{"formula": "rutile VO2", "xc": "PBEsol", "volume [Å³/atom]": 9.6, "observed": "volume = 9.77 Å³/atom (diffraction)"}